Simulation summary

At the r2SCAN+rVV10 level, KWOF<sub>5</sub> (Cm) shows a volume of 14.7 A^3/atom.
At the r2SCAN+D4 level, (As<sub>4</sub>S<sub>4</sub>)(SI<sub>2</sub>) (P1) shows a volume of 31.2 A^3/atom.
At the r2SCAN+rVV10 level, LiYbBi (Pnma) shows a volume of 24.7 A^3/atom.
At the DFT-r2SCAN level, Li6BBiN2 (Cmmm) shows a volume of 13.4 A^3/atom.
According to DFT-r2SCAN, RaBaZr<sub>2</sub>O<sub>6</sub> (Fm-3m) has a volume of 15.1 A^3/atom.
According to DFT-r2SCAN, Y<sub>12</sub>Co<sub>3</sub>Ni<sub>4</sub> (R3) has a volume of 23.6 A^3/atom.
According to DFT-r2SCAN, Lu<sub>4</sub>Ni<sub>3</sub>O<sub>9</sub> (P-1) has a volume of 11.5 A^3/atom.
At the DFT-r2SCAN level, SmHS (P6<sub>3</sub>/mmc) shows a volume of 16.3 A^3/atom.
According to DFT-r2SCAN, Ca7As3 (P63mc) has a volume of 29.7 A^3/atom.
According to DFT-PBE, full-Heusler Ni<sub>2</sub>TiSn has a volume of 14.4 A^3/atom. When it is measured, the volume is 14.11 Å³/atom (diffraction).
According to HSEsol, Rb<sub>2</sub>AgIrBr<sub>6</sub> (Fm-3m) has a volume of 29.0 A^3/atom.
According to r2SCAN+U, Li<sub>2</sub>Mn<sub>5</sub>O<sub>11</sub> (C2/m) has a volume of 10.3 A^3/atom.